Calculated properties

We ran HSE on La2O3 (R-3c, #167) and found that its calculated energy band gap is 5.21 eV. When La2O3 (P-3m1) is measured, the band gap is 5.4 eV (single crystal, optical absorption edge).
When MgBe2H6 (P-31m, #162) is calculated with HSE, the calculated energy band gap is 4.08 eV.
When ScAsS (P3m1, #156) is calculated with GGA-PBEsol, the volume per atom is 20.1 Å³/atom.
When π-SnS (P2_13, #198) (spin polarization neglected) is calculated with r2SCANh, the formation enthalpy is -0.47 eV/atom. As measured, SnS (Pnma) has a formation enthalpy of -110 kJ/mol (298 K, thermochemical tables).